{"formula": "IrCo8", "sg": "I4/mmm", "xc": "DFT-PBEsol", "enthalpy of formation [eV per atom]": 0.0}
{"formula": "calcium cadmium zinc silicide (CaCdZnSi₂)", "sg": "I-4m2", "xc": "RPA@r2SCAN", "enthalpy of formation [eV per atom]": -0.2}
{"formula": "AuAg₂InSn₄ intermetallic", "sg": "P-3m1", "xc": "AM05", "remark": "doubtful: it includes the strain energy of another functional's geometry", "enthalpy of formation [eV per atom]": 0.0}
{"formula": "Ga₂Sb₂Te₅Se", "sg": "P1", "xc": "DFT-PBEsol", "enthalpy of formation [eV per atom]": -0.2}
{"formula": "lithium indium manganese selenide (Li₂InMnSe₄)", "sg": "P2/m", "xc": "DFT (r2SCAN)", "enthalpy of formation [eV per atom]": -1.0}
{"formula": "PbSiN2", "sg": "I-42d", "xc": "DFT-PBEsol", "remark": "doubtful: two programs disagree under PBEsol", "enthalpy of formation [eV per atom]": -0.5}
{"formula": "Rb₂SiH₆", "sg": "Fm-3m", "xc": "hybrid DFT (HSE06)", "enthalpy of formation [eV per atom]": -0.2}
{"formula": "SnHf₂S₅Te", "sg": "P3m1", "xc": "DFT (LDA)", "remark": "doubtful: it includes the strain energy of another functional's geometry", "enthalpy of formation [eV per atom]": -0.9}
{"formula": "sodium lithium cobalt sulfide (NaLiCoS₂)", "sg": "Cm", "xc": "DFT (r2SCAN)", "enthalpy of formation [eV per atom]": -1.1}
{"formula": "La3RuSn", "sg": "Pm-3m", "xc": "vdW-DF-cx", "enthalpy of formation [eV per atom]": -0.4}
{"formula": "PdGe₃P₄", "sg": "I-42m", "xc": "SevenNet-l3i5 (machine-learned potential)", "enthalpy of formation [eV per atom]": -0.1}
{"formula": "bixbyite-type nickel sesquioxide", "xc": "DFT (LDA)", "remark": "doubtful", "enthalpy of formation [eV per atom]": -1.1, "experiment": "Ni2O3 (phase not stated): formation enthalpy = -489.5 kJ/mol"}
{"formula": "Cs3SO4H", "sg": "P-43m", "xc": "DFT-PBEsol", "enthalpy of formation [eV per atom]": -1.6}
{"formula": "Ag5Pd5Sn2", "sg": "Pmmm", "case": "Pmmm order with 67% unlike pairs", "xc": "MACE-MPA-0 (machine-learned potential)", "enthalpy of formation [eV per atom]": -0.2}
{"formula": "RuPb2", "sg": "P4/mmm", "xc": "DFT-PBEsol", "enthalpy of formation [eV per atom]": 0.3}
{"formula": "orthorhombic AgCNS", "sg": "Pnnm", "xc": "DFT-PBEsol", "enthalpy of formation [eV per atom]": 0.3, "experiment": "AgCNS (C2/c): formation enthalpy = 88 kJ/mol (298 K)"}